| Formula | Symmetry | System | Theory | Remark | Result | observed |
|---|---|---|---|---|---|---|
| fcc Ca | Fm-3m | - | PBE | - | mean density of states in a window of roughly ±0.2 eV centred on EF 1.309 states/eV per atom; ⟨vF⟩ 3.905 10⁵ m/s; direction-averaged Drude plasma frequency 4.276 eV; ρ × λ (directional average) 12.17 10⁻¹⁶ Ω m² | - |
| indium gallium aluminum nitride (InGa4Al3N8) | Cm | +1% axial strain in the [001] direction | SevenNet-0 (machine-learned potential) | - | energy difference ΔE with respect to the unstrained lattice 0.878 meV per atom; uniaxial stress σ (positive in tension) 2.397 GPa | - |
| PdS2 | Pbca | +0.8% biaxial strain in the (010) plane | PBE+D3(BJ) | - | mean density of states in a window of roughly ±0.4 eV centred on EF 0.192 states/eV per atom; energy difference ΔE with respect to the unstrained lattice 0.924 meV per atom; direction-averaged in-plane stress σip (positive for tension) 1.135 GPa | - |
| SnSi5 | P3m1 | - | GFN1-xTB (tight binding) | - | volume 23 Å³ per atom | - |
| TaRuCN | P4/mmm | - | r²SCAN+rVV10 | - | mean density of states in a window of roughly ±0.2 eV centred on EF 0.657 states/eV per atom; ⟨vF⟩ 3.891 10⁵ m/s | - |
| lanthanum palladium gold silicide (La2PdAuSi4) | Amm2 | - | r²SCAN+rVV10 | - | mean density of states in a window of roughly ±0.2 eV centred on EF 0.418 states/eV per atom | - |
| Mo2SSe3 | P-6m2 | under biaxial strain of +1.5% in the (0001) plane, other dimensions fixed | PBE+D3(BJ) | - | CBM effective mass 0.76 m_0 | - |
| Cu3Au-type Pt3Zn | - | - | PBEsol | - | volume 15 Å³ per atom | volume = 14.75 Å³/atom (diffraction) |
| GeSi | Cm | - | PBEsol | - | minimum Si–neighbor distance d_min 2.371 Å | - |
| 2H-Ge | - | under biaxial strain of +2.4% in the (0001) plane, other dimensions fixed | PBE | without LO-TO splitting | highest-frequency Γ mode without LO–TO splitting 269 cm⁻¹ | unstrained Ge (4-layer polytype, P63/mmc): highest zone-centre phonon = 299 cm⁻¹ (powder, Raman) |
| L11 CuPt | - | - | LDA | - | ⟨vF⟩ 7.570 10⁵ m/s | - |
| Sb2STe2 | - | sheet, +2.25% biaxial strain in its plane | PBE+D3 | - | energy difference ΔE with respect to the unstrained lattice 7.974 meV per atom; mean in-plane stress (σxx + σyy)/2 (negative in compression) 1.789 N/m | - |
| tantalum molybdenum nitride (TaMoN) | R3m | - | LDA | - | volume 12 Å³ per atom | TaMoN (P4/nmm): volume = 12.34 Å³/atom (diffraction) |
| titanium tantalum carbide (TiTaC2) | Pmmn | - | r2SCAN | - | mean density of states in a window of roughly ±0.2 eV centred on EF 0.284 states/eV per atom | - |
| FeCo7 intermetallic | P4/mmm | - | PBEsol | - | volume 11 Å³ per atom | - |
| lithium manganese oxide (LiMnO2) | C2/m | at a pressure of 10 GPa | PBE | - | magnetization M 1.0 μB/atom | - |
| Al8P7As | Pmm2 | +1% uniaxial strain along [010] | GFN1-xTB (tight binding) | - | volume 22 Å³ per atom | - |
| lead zirconium titanium oxide (Pb2ZrTiO6) | P4mm | - | MACE-MPA-0 (machine-learned potential) | - | volume 15 Å³ per atom | - |
| TiV2NbSi8 | Pmm2 | +1% biaxial strain in the (001) plane | r2SCAN | - | longest Si bond length in the first coordination shell 2.999 Å; perpendicular strain ε⊥ along the (001) normal -0.971 % | - |
| CuPt-ordered GaInSb2 | R3m | - | MACE-MPA-0+D3(BJ) (machine-learned potential) | - | transverse wave speed cT in a polycrystalline solid 1.910 km/s; Debye temperature (elastic) 201.0 K | - |
| lanthanum boride (LaB6) | Pm-3m | - | PBEsol | - | Poisson's ratio from the Hill-averaged bulk and shear moduli 0.203; isotropic aggregate VP 8.666 km/s; transverse wave speed cT in a polycrystalline solid 5.293 km/s; Debye temperature (elastic) 805.6 K | Poisson's ratio = 0.2, Debye temperature = 438 K (calorimetric) |
| barium tungsten sulfide (Ba3WS6) | Fm-3m | - | PBEsol | - | theoretical VBM–CBM gap 0.0 eV | - |
| In2NSb | R3m | -0.75% axial strain in the [11-20] direction | PBEsol | - | volume 23 Å³ per atom | - |
| niobium tantalum carbide (NbTa2C3) | P-3m1 | - | LAK | - | mean density of states in a window of roughly ±0.2 eV centred on EF 0.307 states/eV per atom | - |
| strontium aluminum lead oxide (SrAl2PbO6) | P4/mmm | - | r2SCAN | - | mean density of states in a window of roughly ±0.2 eV centred on EF 0.505 states/eV per atom | - |
| chromium molybdenum nitride (CrMoN2) | P-3m1 | - | PBE | doubtful | minimum optical phonon frequency ω_min at the Γ point (imaginary modes negative) 171.3 cm⁻¹ | - |
| AlAsGa2N4 | Pm | - | PET-MAD-S 1.6 (machine-learned potential) | - | formation energy -0.4 eV/atom | - |
| NaLiSb2F12 | R-3m | - | PBE | - | lattice constant a 5.752 Å; unit-cell parameter c 28.97 Å; ρ_calc 3.010 g/cm3; mean nearest-neighbour distance 1.951 Å; shortest Na–neighbor distance in the first coordination shell 2.294 Å; longest Na bond length in the first coordination shell 2.294 Å | - |
| rubidium telluride (Rb2Te) | P6_3/mmc | lattice fixed to that of K2Te | HSE06@PBE | - | theoretical lowest direct bandgap 2.969 eV | - |
| indium aluminum oxide (InAlO3) | P6_3/mmc | +1% (10-10) biaxial strain | r2SCAN | - | theoretical VBM–CBM gap 3.0 eV | - |
| rutile GeO2 | P4_2/mnm | - | HSE06@PBE | - | theoretical lowest direct bandgap 2.955 eV | band gap = 4.68 eV (rutile) |
| GePt6Sb | I4mm | - | PBE | - | volume 17 Å³ per atom | - |